Computed values

Task: estimate the HSE06 result for a (1 1 0)-oriented chalcopyrite SnCdAs2 surface [I-42d, #122] (6.5 Å thick).
Answer: calculated E_gap 0.8 eV
Experimentally, bulk SnCdAs2 (chalcopyrite, I-42d) has a band gap of 0.26 eV.

Q: What does PBEsol give for a (0001)-oriented α-Ga2O3 surface [R-3c, #167] (4.5 Å thick)?
A: The calculated E_gap is 2.5 eV.
When bulk Ga2O3 (α, corundum, R-3c) is measured, the band gap is 5.1 eV.

Task: estimate the HSE06 result for a (11-20)-oriented trigonal SnSi2Ge3 surface [P3m1, #156] (H-terminated 6.0 Å slab).
Answer: calculated E_gap 2.1 eV

Q: What does PBE+D3 give for a (1 0 0)-oriented CrB-type SrSi surface [Cmcm, #63] (4.8 Å thick)?
A: The calculated E_gap is 0.0 eV.

Q: What does PBEsol give for hexagonal Pd6SiGe2 [P-6, #174]?
A: The calculated E_gap is 0.0 eV.

Task: estimate the PBE result for a (11-20)-oriented rhombohedral PbSrF4 surface [R-3m, #166] (6.3 Å thick).
Answer: calculated E_gap 4.4 eV

Q: What does r2SCAN+rVV10 give for AlInPO5 [P1]?
A: The calculated E_gap is 3.5 eV.

Task: estimate the r²SCAN result for monoclinic Ag2As2S3TeSe2 [Cm, #8].
Answer: calculated E_gap 0.0 eV

Task: estimate the LDA result for the (11-20) surface of Mg2STe [P3m1] (4.3 Å film).
Answer: calculated E_gap 2.5 eV

Task: estimate the PBEsol result for a sheet of monoclinic PtHfS4 [P2/m, #10] (1 ML) (remark: doubtful: the cell's symmetry or starting geometry may have kept it from a lower structure).
Answer: calculated E_gap 0.8 eV

Q: What does HSE06@PBE give for wurtzite BeO [P6_3mc, #186]?
A: The calculated E_gap is 9.5 eV.
As measured, BeO (P63mc) has a band gap of 10.6 eV (wurtzite).

Q: What does PBEsol give for a (001) film of CuBa2O3 (thickness t ≈ 13 Å (ordered-cell indices), Pb substitution at the outermost Ba sites)?
A: The calculated E_gap is 0.0 eV.

Q: What does PBEsol give for a (0 1 0)-oriented orthorhombic MoP2 surface [Cmc2_1, #36] (22.5 Å thick)?
A: The calculated E_gap is 0.0 eV.
As measured, bulk MoP2 (orthorhombic Cmc21) has a band gap of 0 eV (metallic, no gap).

Task: estimate the HSE06@PBE result for a sheet of 3R-MoS2 [R3m, #160] (number of layers: 2).
Answer: calculated E_gap 1.7 eV

Q: What does LDA give for a sheet of monoclinic ordered Sb2S1.5Se1.5 [Pm, #6] (1 ML)?
A: The calculated E_gap is 0.9 eV.
In the lab, Sb2S1.5Se1.5 (alloy, Pnma) shows a band gap of 1.33 eV (nanostructure, optical absorption).

Q: What does HSE06 give for the (11-20) surface of Na3I2Br [P-6m2] (4.3 Å film)?
A: The calculated E_gap is 5.1 eV.

Q: What does HSE06@PBE give for a (1 0 0)-oriented monoclinic ordered Ge0.25Si0.75 surface [P2/m, #10] (H-terminated 6.4 Å slab)?
A: The calculated E_gap is 2.0 eV.

Q: What does PBEsol give for a (1 1 0)-oriented monoclinic Ni3Mg4 surface [C2/m, #12] (11.4 Å thick)?
A: The calculated E_gap is 0.0 eV.

Q: What does PBEsol give for a (0 0 1)-oriented rock-salt CdO surface (7.2 Å thick)?
A: The calculated E_gap is 0.0 eV.
When bulk CdO (rock-salt, Fm-3m) is measured, the band gap is 0.8 eV (298 K, indirect).

Task: estimate the HSE06 result for the (010) surface of In3GaAs2Sb2 [Cm] (6.6 Å film).
Answer: calculated E_gap 0.8 eV

Q: What does LDA give for a (11-20)-oriented rhombohedral Zn2HgCd2S5 surface [R3m, #160] (4.0 Å thick)?
A: The calculated E_gap is 2.1 eV.

Q: What does HSE06@PBE give for a (1 0 0)-oriented tetragonal ZrO2 surface (5.4 Å thick)?
A: The calculated E_gap is 4.4 eV.
As measured, bulk ZrO2 (tetragonal, P42/nmc) has a band gap of 5.8 eV.

Task: estimate the PBEsol result for orthorhombic GeSi2C2Sn [Imm2, #44].
Answer: calculated E_gap 0.0 eV

Q: What does HSE06 give for trigonal InAlNAs [P3m1, #156]?
A: The calculated E_gap is 0.0 eV.